Simulation summary

[GGA-PBEsol] NbP (P-6m2), -1.5% biaxial strain in the (10-10) plane: lowest optical phonon at the zone centre (negative if imaginary) = 362.9 cm⁻¹
[PBE+U] ordered Cs0.5Rb0.5CrF5 (P2_1): volume = 17.8 Å³/atom
[GGA-PBEsol] Cl2MgP2Ti2 (Cm): density = 3.221 g/cm³, mean distance to the nearest neighbour = 2.468 Å, lattice constant a = 13.83 Å, lattice constant b = 3.435 Å, lattice constant c = 6.009 Å, β of the conventional cell = 114.0 °
[PET-OMat-S (machine-learned potential)] Mn2Ni5Pt (P4/mmm): elastic constant C44 = 129.8 GPa, Poisson's ratio (Hill average) = 0.268, longitudinal speed of sound in a polycrystal = 5.269 km/s, transverse speed of sound in a polycrystal = 2.965 km/s, elastic Debye temperature = 429.8 K
[GGA-PBE] Li2NiIn (P-43m): lattice constant a = 6.262 Å
[PET-OMat-S (machine-learned potential)] CaMnN2 (P6_3/mmc), +1.5% biaxial strain in the (11-20) plane: volume = 11.2 Å³/atom
[LDA] ordered Sn0.5Ge0.5Bi2Se4 (C2/m) (remark: doubtful: the gap is so narrow that the bands may be inverted): electron effective mass = 0.12 m_e
[GGA-PBE] Al2Co6HfNbTa2 (P3m1): volume = 13.5 Å³/atom
[r²SCAN+rVV10] C3Ta2V (Immm), +2.4% biaxial strain in the (001) plane: density of states within about 0.2 eV of the Fermi level = 0.460 states/eV per atom
[mBJ] Cd2InO6V (C2/m), -2% uniaxial strain along [001]: calculated smallest direct gap = 2.303 eV
[LDA] MoN2V (P3m1): volume = 9.0 Å³/atom
[GGA-PBEsol] Sn2GeSiO8 (I-4), -0.8% biaxial strain in the (110) plane: energy relative to the unstrained cell = 1.192 meV/atom, mean in-plane stress, positive in tension = -2.074 GPa
[GGA-PBE] TaMo2C3 (P-6m2), -1.6% uniaxial strain along [0001]: lattice constant a = 2.970 Å, lattice constant c = 16.82 Å, density = 10.57 g/cm³, mean distance to the nearest neighbour = 2.197 Å, shortest distance from Ta to its first shell of neighbours = 2.230 Å, longest distance from Ta to its first shell of neighbours = 2.273 Å
[rSCAN] Br5CoCs3 (I4/mcm): largest spin moment on one atom = 2.460 μB
[GGA-PBE] CrHg2O4 (I4/mmm): volume = 13.1 Å³/atom
[PBE+D3(BJ)] ordered W0.75Mo0.25Se2 (Pmm2), at 1.5 GPa: volume = 19.3 Å³/atom
[optB88-vdW] Y6ScAlN8 (R-3m): calculated band gap = 0.28 eV
[rev-vdW-DF2] MoS8SnW2 (P3m1), -3% uniaxial strain along [11-20], other dimensions held: density of states within about 0.4 eV of the Fermi level = 0.089 states/eV per atom
[GGA-PBE] cubic perovskite SrNbO3 (Pm-3m): volume = 13.5 Å³/atom [measured: SrNbO3 (Pnma): volume = 13.07 Å³/atom (diffraction)]
[HSE] F12MnSb2 (P-1): largest spin moment on one atom = 4.648 μB
[GGA-PBE] ordered Y2Hf0.5Zr0.5O5 (Amm2), +0.75% biaxial strain in the (100) plane: electron effective mass = 0.53 m_e
[GGA-PBE] Fe7Ge4 (P-6m2), +0.5% biaxial strain in the (11-20) plane: magnetic moment = 1.18 μB/atom
[GGA-PBE] Nb3O8V (P2/m): lattice constant a = 4.830 Å, lattice constant b = 2.985 Å, lattice constant c = 9.673 Å, density = 5.450 g/cm³, mean distance to the nearest neighbour = 1.993 Å, β of the conventional cell = 90.24 °
[r²SCAN+D3(BJ)] HO2Sc (Cmc2_1), at 4 GPa (remark: without LO-TO splitting): highest zone-center phonon = 3032 cm-1